Simulation summary

The (010) surface of Ca4InO (Cmcm) was studied in RPBE, where its adsorption energy of whole N2 in RPBE equals -0.67 eV.

Within r²SCAN+rVV10, Ba2SnTe4 (Pbam) is found to have a net moment of 0.0 μB per atom.

Cu7Al2O10 (C2/m) was studied in GGA-PBEsol, where its energy of formation equals -1.2 eV per atom.

Within r²SCAN+rVV10, Ag2PbZnS4 (I-4) is found to have a bulk modulus of 60 GPa.

Within r²SCAN, Fe2PdAl2B2 (Cmmm) is found to have a largest atomic moment of 1.65 μB, a magnetisation of 0.00 T, a size of the spin polarisation at Fermi level of 0.00 % and a lead of parallel spins over the best other order of -21 meV per magnetic atom.

Within r²SCAN, TlSi15As (P3m1) is found to have a share of the equilibrium shape on its main form of face of 91 %, a flatness of the equilibrium shape of 18.69 and an elongation of the equilibrium shape of 1.

Pb8Tb18NiI18 (P-3m1) was studied in r²SCAN+rVV10, where its shear modulus equals 11 GPa and its Young's modulus equals 29 GPa.

A (101) slab of Ti5Si4 (P41212) was studied in r²SCAN, where its work function equals 4.6 eV.

CuTe (P-3m1) was studied in r²SCAN+rVV10, where its volume equals 24 Å³ per atom. Measurements on CuTe (Pmmn) find a volume of 21.37 Å³/atom (diffraction).

Within r²SCAN+D4, AlGeS (R-3m) is found to have a bulk modulus of 40 GPa.

SrGa2(SeO3)4 (P-1) was studied in DD-RSH-CAM with spin-orbit coupling, where its computed excess of the least direct gap over the band gap by DD-RSH-CAM equals 0.04 eV.

Within r²SCAN, CsLaSi4 (P-3m1) is found to have a net moment of 0.0 μB per atom.